Au$_3$AsS$_3$ [R3c, no. 161] was studied in HSE06 hybrid DFT, where its calculated band gap equals 2.34 eV.
ZnBeO$_2$ [Ia$\bar{3}$d, no. 230] was studied in HSE06 hybrid DFT, where its calculated band gap equals 3.97 eV.
Within HSE06 hybrid DFT, ordered Cu$_2$Se$_{0.375}$S$_{0.625}$ [P1, no. 1] is found to have a calculated band gap of 0.81 eV.
Within HSE06 hybrid DFT, SrAg2GeS4 [I-42m] is found to have a calculated band gap of 1.37 eV. In experiments on SrAg2GeS4 (I-42m), the band gap is 1.73 eV (tetragonal Ag2BaGeS4 type, powder, diffuse reflectance).